Ag2LiSbSe4 (space group I-42m); PET-OMAD-S+D3(BJ) (machine-learned potential) (remark: without LO-TO splitting); top zone-centre optical mode 363 cm^-1
C7H4NiO2S7 (space group No. 15), P = 2 GPa; r2SCAN+D3(BJ) (remark: without LO-TO splitting); top zone-centre optical mode 3152 cm^-1
BaNiPb3 (space group No. 107); SevenNet-l3i5 (machine-learned potential) (remark: without LO-TO splitting); top zone-centre optical mode 170 cm^-1
Cd3MgSSe3 (space group P3m1); r2SCAN meta-GGA (remark: without LO-TO splitting); top zone-centre optical mode 304 cm^-1
Co2NiPd3 (space group No. 156); MACE-MPA-0 (machine-learned potential) (remark: without LO-TO splitting); top zone-centre optical mode 256 cm^-1
Sr2HfBiO6 (space group No. 2); SevenNet-0 (machine-learned potential) (remark: without LO-TO splitting); top zone-centre optical mode 691 cm^-1
CsYCdCl6 (space group P312); MACE-MPA-0 (machine-learned potential) (remark: without LO-TO splitting); top zone-centre optical mode 245 cm^-1
TiAg3 (space group No. 129); EAM (force field) (remark: without LO-TO splitting); top zone-centre optical mode 257 cm^-1
CuAu-type CuInS2; vdW-DF2 (remark: without LO-TO splitting); top zone-centre optical mode 259 cm^-1 [expt.: CuInS2 (I-42d): highest zone-centre phonon 328 cm⁻¹ (infrared spectroscopy)]
C4H5BrN2O (space group No. 2), P = 3 GPa; r2SCAN+D3(BJ) (remark: without LO-TO splitting); top zone-centre optical mode 3637 cm^-1
CsKHgPb (space group Ama2); DFT (PBEsol) (remark: without LO-TO splitting); top zone-centre optical mode 136 cm^-1
Ag3TeF8 (space group No. 21); SevenNet-0 (machine-learned potential) (remark: without LO-TO splitting); top zone-centre optical mode 399 cm^-1
NbNi2Si (space group No. 225); vdW-DF2 (remark: without LO-TO splitting); top zone-centre optical mode 214 cm^-1
Co7Pd (space group No. 187); MEAM (force field) (remark: without LO-TO splitting); top zone-centre optical mode 339 cm^-1
Rh2B3 (space group No. 194); MACE-MPA-0 (machine-learned potential) (remark: doubtful: it relaxed to a cell whose proportions differ from the given one's by over 8%; without LO-TO splitting); top zone-centre optical mode 639 cm^-1
Mn5C3 (space group I4/mcm); MACE-MPA-0 (machine-learned potential) (remark: doubtful: it relaxed to a cell whose proportions differ from the given one's by over 8%; without LO-TO splitting); top zone-centre optical mode 523 cm^-1